HSE06 hybrid DFT predicts that TiCu₃ (Pmmn) (-1.5% uniaxial strain along [100]) (remark: without LO-TO splitting) has a highest Γ-point phonon frequency of 266 cm⁻¹. r2SCAN meta-GGA gives TaPd2 (Cmcm) (+1.6% biaxial strain in the (001) plane, other dimensions held) (remark: without LO-TO splitting) a highest Γ-point phonon frequency of 207 cm⁻¹. r2SCAN meta-GGA gives Rb₄AuBr₃ (Cmmm) (remark: without LO-TO splitting) a highest Γ-point phonon frequency of 92 cm⁻¹. DFT-LDA gives wurtzite CdTe (P6₃mc) (-0.5% uniaxial strain along [0001]) (remark: without LO-TO splitting) a highest Γ-point phonon frequency of 155 cm⁻¹. When unstrained CdTe (F-43m) is measured, the highest zone-centre phonon is 141 cm⁻¹ (Raman scattering). r2SCAN meta-GGA gives Ag₂Sc₂S₃Se (C2) (+1% biaxial strain in the (001) plane) (remark: without LO-TO splitting) a highest Γ-point phonon frequency of 347 cm⁻¹. GGA-PBEsol gives YScIn2N4 (P4/mmm) (+1.2% biaxial strain in the (001) plane) (remark: without LO-TO splitting) a highest Γ-point phonon frequency of 512 cm⁻¹. r2SCAN meta-GGA gives MoP₂ (C2/m) (at 9 GPa) (remark: without LO-TO splitting) a highest Γ-point phonon frequency of 508 cm⁻¹. SevenNet-l3i5 (machine-learned potential) gives Y₃Co₂Ga (P4/mmm) (-2.25% biaxial strain in the (001) plane, other dimensions held) (remark: without LO-TO splitting) a highest Γ-point phonon frequency of 198 cm⁻¹.